DFT results

We ran WC on CdGeSb2Te5 in P3m1, no. 156 (remark: doubtful: the gap is so narrow that the bands may be crossed or inverted) and found that its calculated energy band gap is 0.14 eV.

When NiAg3 intermetallic in P4/mmm, no. 123 (-1% [110] uniaxial strain) is calculated with MACE-MPA-0 (machine-learned potential), the cell volume per atom is 16.2 Å3/atom.

Experiment gives InBi (P4/nmm) a volume of 29.88 Å³/atom (diffraction). We ran WC on zinc blende InBi and found that its cell volume per atom is 38.5 Å3/atom.

We ran MACE-MPA-0+D3(BJ) (machine-learned potential) on In3Al3AsSb5 in Pmm2 and found that its cell volume per atom is 30.5 Å3/atom.

As measured, LuPO4 (I41/amd) has a volume of 11.40 Å³/atom (diffraction). When zircon-type LuPO4 in I41/amd is calculated with PBE+D3, the cell volume per atom is 11.7 Å3/atom.

We ran GLLB-SC on the calcium oxide CaO2 in I4/mmm, no. 139 and found that its me* is 1.74 m₀.

We ran PBE on A-type Y2O3 in P-3m1, no. 164 (P = 10 GPa) and found that its relative volume change is -6.289 %.

When B2NP in P-3m1 is calculated with LDA, the cell volume per atom is 7.5 Å3/atom.